[r2SCAN+SOC] InGeSbI6 (P312): E_f = -0.51 eV atom⁻¹
[r2SCAN+D3(BJ)] Na2Be2SbAs (P-6m2), SL with (m, n) = (1, 1): E_f = -0.37 eV atom⁻¹
[vdW-DF2] MnC2N2SeS (Cm) (remark: not the ground state): E_f = -0.07 eV atom⁻¹
[PBEsol] MgCd2Se3 (P3m1): E_f = -0.78 eV atom⁻¹
[HSE06] HfSnSe2Te2 (P3m1) (remark: doubtful: it includes the strain energy of another functional's geometry): E_f = -0.73 eV atom⁻¹
[PBEsol] Co2RuSn (Fm-3m): E_f = 0.18 eV atom⁻¹
[r2SCAN] CaHfSe3 (P-1): E_f = -1.70 eV atom⁻¹
[r2SCAN+rVV10] Pt3SSe2Te3 (P3m1): E_f = -0.39 eV atom⁻¹
[LDA] 1T-MoTe2 (remark: doubtful: it includes the strain energy of another functional's geometry): E_f = -0.09 eV atom⁻¹ [experiment: MoTe2 (P21/m): formation enthalpy = -84 kJ/mol (powder, 298.15 K, quoted from O'Hare and Hope)]
[optB86b-vdW] Al4In3Ga (P4/mmm) (remark: doubtful: it includes the strain energy of another functional's geometry): E_f = 0.14 eV atom⁻¹
[PET-OMAD-S (machine-learned potential)] BaSr3Mg2As4 (Cm): E_f = -1.05 eV atom⁻¹
[r2SCAN] NaMg2InSe3S (Cm): E_f = -1.25 eV atom⁻¹
[TM] MgMoIr2 (P4/mmm): E_f = -0.29 eV atom⁻¹
[LDA] Cd2Cu5O7 (R3m) (remark: doubtful: it includes the strain energy of another functional's geometry): E_f = -0.78 eV atom⁻¹
[LDA] MgScB4 (Pmma), SL with (m, n) = (2, 2): E_f = -0.54 eV atom⁻¹
[PBEsol] NaLiTe (P4/nmm): E_f = -0.98 eV atom⁻¹
[TM] V3CN2 (Amm2) (remark: doubtful: it includes the strain energy of another functional's geometry): E_f = -0.75 eV atom⁻¹
[PBEsol] AlFBrI (R3m) (remark: doubtful: it includes the strain energy of another functional's geometry): E_f = -1.31 eV atom⁻¹
[RPA@r2SCAN] Cs2Al2Sb2S (C2/m): E_f = -0.86 eV atom⁻¹
[optB86b-vdW] ScAu4In (Cmmm) (remark: doubtful: it includes the strain energy of another functional's geometry): E_f = -0.51 eV atom⁻¹
[MACE-MPA-0 (machine-learned potential)] FeCd3Se4 (P-42m): E_f = -0.44 eV atom⁻¹
[r2SCAN+rVV10] Cs2NaInI4 (P2/m): E_f = -1.54 eV atom⁻¹
[r2SCAN] TiNbGe2Si2 (C2): E_f = -0.42 eV atom⁻¹
[r2SCAN+SOC] BaSi (Pnma): E_f = -0.52 eV atom⁻¹ [experiment: BaSi (Cmcm): formation enthalpy = -100.2 kJ/mol (powder, Knudsen effusion vapour pressures)]
[LDA] NbW3 (P4/mmm): E_f = -0.07 eV atom⁻¹
[PBEsol] Al5Ni (P4/mmm): E_f = -0.21 eV atom⁻¹
[HSE06] wurtzite BeTe (P63mc) (remark: doubtful: it includes the strain energy of another functional's geometry): E_f = -0.49 eV atom⁻¹
[MACE-MPA-0 (machine-learned potential)] Sc4In3GaO12 (P-1): E_f = -2.63 eV atom⁻¹
[r2SCAN] SrCaAuGa (R3m): E_f = -0.58 eV atom⁻¹
[SCAN+rVV10] ZrTaTiSi6 (P2) (remark: doubtful: it includes the strain energy of another functional's geometry): E_f = -0.48 eV atom⁻¹
[r2SCAN] MoTa2W3 (Amm2): E_f = -0.12 eV atom⁻¹
[AM05] TaTi2C3 (P-6m2) (remark: doubtful: it includes the strain energy of another functional's geometry): E_f = -0.19 eV atom⁻¹